Ge$_4$NiPt$_3$Ti$_4$ (P-43m, #215)
functional: r2SCAN
m$_e$*: 1.25 m_e

MoCu4 (R-3m), on the lattice of MoPd4
functional: r2SCAN
mean density of states in a window of roughly ±0.2 eV centred on E$_F$: 0.550 states/eV per atom

Ga2Al2PSb2As (C2)
functional: PBEsol
K$_0$: 64 GPa

Cu$_2$Ga$_2$Se$_3$Te (C2, #5), +1.2% shear strain between [100] and [010]
functional: r2SCAN
strain energy: 0.438 meV atom⁻¹
τ: 0.506 GPa

ordered In0.5Ga0.25Al0.25N (R3m)
functional: WC
remark: doubtful: it includes the strain energy of another functional's geometry
heat of formation: -0.58 eV/atom

B$_2$Nb$_4$OSn (P-6m2, #187)
functional: MACE-MPA-0 (machine-learned potential)
lowest q = 0 optical phonon frequency ν$_{opt}$ (minus sign if imaginary): 46.98 1/cm

Ag2InGaSeTe3 (P1), at 4 GPa
functional: PBEsol
volume: 27.9 Å³/atom

GeAlGaO4 (Cc)
functional: PBEsol
heat of formation: -2.04 eV/atom

Ti$_5$Zr (Cmmm, #65)
functional: r2SCAN
volume: 18.2 Å³/atom

titanium monoselenide (P-6m2, #187)
functional: HSE06
lowest q = 0 optical phonon frequency ν$_{opt}$ (minus sign if imaginary): 266.5 1/cm

ThSi2-type barium digermanide
functional: LDA
computed E$_g$: 0.00 eV
observed: BaGe2 (orthorhombic, Pnma): band gap 1.0 eV

Ga2In2N3As (Cm)
functional: r2SCAN
heat of formation: -0.02 eV/atom

La3Zn2Sn (P4/mmm)
functional: optB88-vdW
mean density of states in a window of roughly ±0.2 eV centred on E$_F$: 0.947 states/eV per atom

PtS$_3$Se$_3$Zr$_2$ (P3m1, #156)
functional: SCAN+rVV10
computed direct band gap: 1.192 eV

CrSeTe (P3m1, #156)
functional: MS2
computed E$_g$: 0.00 eV

Mn2FeSi (F-43m)
functional: r2SCAN
remark: not the ground state
mean density of states in a window of roughly ±0.2 eV centred on E$_F$: 0.464 states/eV per atom
mean carrier speed at the Fermi energy: 4.047 10⁵ m/s
DOS spin polarization near E$_F$: 32.77 %
maximum spin magnetic moment on a single atom: 3.328 Bohr magnetons

AgBa$_2$Cd$_3$ (R-3m, #166), on the lattice of Ba2Mg3Ag
functional: rev-vdW-DF2
computed E$_g$: 0.00 eV

C$_4$NbSi$_2$Ta (P3m1, #156), -1.5% biaxial strain in the (10-10) plane
functional: optB88-vdW
mean density of states in a window of roughly ±0.2 eV centred on E$_F$: 0.364 states/eV per atom

AsAuBaCa (F-43m, #216)
functional: PET-OMAD-S (machine-learned potential)
remark: without LO-TO splitting
highest phonon wavenumber at q = 0 (without LO–TO splitting): 134 1/cm

As$_2$In$_5$P$_2$Sb (Cm, #8), +1.6% uniaxial strain along [100]
functional: r2SCAN
remark: without LO-TO splitting
highest phonon wavenumber at q = 0 (without LO–TO splitting): 310 1/cm

H$_4$K$_4$SSe$_2$Te (Cm, #8)
functional: r2SCAN+D3(BJ)-ATM+SOC
volume: 25.8 Å³/atom

CdO$_6$SiY$_2$ (R-3, #148)
functional: HSE06
computed E$_g$: 5.22 eV

Ge$_2$PtSSe$_5$ (Cm, #8)
functional: r2SCAN-L
m$_e$*: 0.41 m_e

PbSSeZn (P3m1, #156)
functional: r2SCANh
computed direct band gap: 2.181 eV

KN$_2$P (Fd-3m, #227), on the lattice of RbPN2
functional: HSE06
computed E$_g$: 3.74 eV

SrCa3Pb2Sn2O12 (P1)
functional: PBEsol
volume: 13.2 Å³/atom

tin diselenide (Fdd2, #43)
functional: SG4
volume: 34.4 Å³/atom
observed: SnSe2 (P-3m1): volume 25.73 Å³/atom (diffraction)

Cs2ZrBr5I (I4mm)
functional: SevenNet-l3i5 (machine-learned potential)
Voigt–Reuss–Hill shear modulus: 3.98 GPa
VRH Young's modulus: 10.39 GPa
C$_{11}$: 14.88 GPa
C$_{12}$: 5.01 GPa
C$_{13}$: 6.74 GPa
C$_{33}$: 12.74 GPa

Pt$_8$W (I4/mmm, #139)
functional: HSE06
computed E$_g$: 0.00 eV

AgBa$_2$O$_4$ (I4/mmm, #139)
functional: SevenNet-l3i5 (machine-learned potential)
remark: without LO-TO splitting
highest phonon wavenumber at q = 0 (without LO–TO splitting): 483 1/cm

AsTi$_2$ (P-62m, #189)
functional: PET-MAD-S 1.6 (machine-learned potential)
heat of formation: -0.96 eV/atom

Ba$_3$S$_6$SnSr$_2$ (C2, #5)
functional: GAM
remark: doubtful
m$_e$*: 0.54 m_e